Crystal & Symmetry & Case & Theory & Remark & Result & experiment \\
\hline
Li$_{3}$Mn$_{2}$(P$_{2}$O$_{7}$)$_{2}$ & P1 & - & DFT-r2SCAN & - & mass density 2.96 g cm⁻³; energy relative to competing phases 12 meV/atom; energy of cohesion 5.21 eV atom⁻¹ & - \\
brownmillerite-type Ca$_{2}$Al$_{2}$O$_{5}$ & - & - & DFT-HSE06 & - & κ$_{ph}$(300 K) along a from HSE06 Boltzmann transport calculations 4.48 W/mK; phononic thermal conductivity κ$_{ph}$ parallel to the crystallographic b axis at 300 K from the BTE at the HSE06 level 5.27 W/mK; HSE06 lattice thermal conductivity κ$_{lat}$ in the c direction at 300 K from the phonon Boltzmann equation 6.00 W/mK; HSE06 BTE mean free path Λ$_{50}$ at 50% thermal conductivity accumulation at 300 K 30.3 nm; direction-averaged LTC in the isotopically pure limit at 300 K (phonon BTE at the HSE06 level) 5.26 W/mK; relative contribution of four-phonon processes to the scattering of heat-carrying modes at 300 K, from the Boltzmann transport equation with HSE06 10.3 % & - \\
rutile GeO$_{2}$ & - & - & an independent-particle absorption spectrum (r2SCAN, shifted to HSE06's gap) & - & calculated blueshift of the optical absorption onset from the electronic band gap 0.83 eV; optical anisotropy Δn (589 nm) 0.075; 589 nm refractive index 1.94 & refractive index = 2.05 (tetragonal, rutile); GeO2 (hexagonal, P3121): size of the birefringence = 0.04 \\
niobium nickel silicide Nb$_{2}$NiSi$_{2}$ & Immm & (1 1 0) slab, ISPIN = 1 & DFT-r2SCAN & - & surface energy γ 2.39 J m-2 & - \\
α-SrCr$_{2}$O$_{4}$(2 0 1) surface & - & - & DFT-r2SCAN & - & ionisation energy 3.78 eV & - \\
Na4Ni(PO4)2 & P21/c & - & harmonic phonons (r2SCAN+U, with PBEsol+U's Born charges) & - & softest zone-centre optic mode frequency (r²SCAN+U, negative when imaginary) -18 cm-1; max. phonon frequency at q = 0 (r2SCAN+U, without NAC) 1121 cm-1; r2SCAN+U frequency of the lowest cell-doubling zone-boundary phonon (imaginary modes listed as negative) 30 cm-1; frequency of the most unstable phonon mode from r²SCAN+U (negative, or 0 if all modes are stable) -18 cm-1; highest lattice vibrational frequency from r2SCAN with a Hubbard U correction 1133 cm-1 & - \\
rhombohedral NdAlO$_{3}$ & - & - & DFT-r2SCAN & - & formation energy -3.58 eV atom⁻¹ & formation enthalpy = -1794.1 kJ/mol, or -3.7189 eV/atom (perovskite, 298 K) \\
MnTi2S6 & P-3m1 & - & DFT-r2SCAN & - & cell volume per atom 19.9 A^3/atom & - \\
Sr$_{3}$Si$_{2}$As$_{4}$ & C2/c & - & r2SCAN+rVV10 & - & incompressibility 48 GPa & - \\
MnIr$_{5}$ intermetallic & P2/m & - & r2SCAN+rVV10, from the Fermi surface & - & average plasma frequency ω$_{p}$ 5.43 eV & - \\
HoScOs intermetallic & Pnma & (1 0 1) slab & DFT-r2SCAN & - & surface energy γ 1.29 J m-2 & - \\
Sc$_{4}$Pt$_{3}$Ga intermetallic & Im$\bar{3}$m & - & r2SCAN, for the best-conducting or the mean polarisation & above a zero of ε1 at 2.36 eV that is too damped to count & lowest plasmon excitation energy (polarization-averaged or polarized along the best-conducting direction) 12.74 eV & - \\
Pt5Ge & C2/m & (110) surface & DFT-r2SCAN & - & work function φ 5.41 eV & - \\
VB$_{2}$O$_{4}$ & C2/c & - & r2SCAN+U+rVV10 & - & cell volume per atom 8.0 A^3/atom & - \\
orthorhombic CaHfO3 & Pnma & - & r2SCAN, without spin-orbit coupling, over all directions & - & electron effective mass m* 0.95 m_e & - \\
iron silicide Fe$_{5}$Si & P$\bar{3}$m1 & - & DFT-r2SCAN & - & shear modulus of elasticity 49 GPa; Young's modulus of elasticity 134 GPa & - \\
hafnium copper germanide Hf$_{2}$CuGe$_{4}$ & Cmcm & - & DFT (LDA) & - & cell volume per atom 16.0 A^3/atom & volume = 16.57 Å³/atom (diffraction) \\
copper vanadium oxide CuV$_{2}$O$_{6}$ & P$\bar{1}$ & - & DFT-HSE06 & - & HSE06 BTE mean free path Λ$_{50}$ at 50% thermal conductivity accumulation at 300 K 4.8 nm; relative contribution of four-phonon processes to the scattering of heat-carrying modes at 300 K, from the Boltzmann transport equation with HSE06 22.6 % & - \\
rock-salt RbBr & Fm$\bar{3}$m & - & DFT-r2SCAN & - & mass density 3.31 g cm⁻³; energy relative to competing phases -310 meV/atom; energy of cohesion 3.03 eV atom⁻¹ & density = 3.35 g/cm³ (cubic, 298 K), cohesive energy = 3.12 eV per atom (NaCl structure) \\
Mg2ZnO3 & P-3m1 & - & vdW-DF3-opt2 & - & formation energy -2.44 eV atom⁻¹ & - \\
LuFe$_{2}$ intermetallic & P6$_{3}$/mmc & - & DFT-r2SCAN & - & largest atomic magnetic moment 2.55 Bohr magnetons; net magnetization 0.94 T; magnitude of the spin polarisation P at the Fermi energy 63 %; energy of the lowest non-ferromagnetic order relative to the ferromagnetic state 28 meV per magnetic atom & LuFe2 (Fd-3m): ordered moment = 1.67 μB (for Fe, polarized neutron scattering), saturation moment per atom = 0.967 μB \\
platinum boride Pt$_{5}$B$_{2}$ & C2/m & (0 0 1) slab & DFT-r2SCAN & - & work function φ 5.44 eV & - \\
GeTeSe & P21/c & - & r2SCAN+D4 & - & cell volume per atom 31.7 A^3/atom & - \\
zinc platinum oxide ZnPt$_{3}$O$_{6}$ & Cmmm & (0 2 1) slab & DFT-r2SCAN & - & surface energy γ 1.36 J m-2 & - \\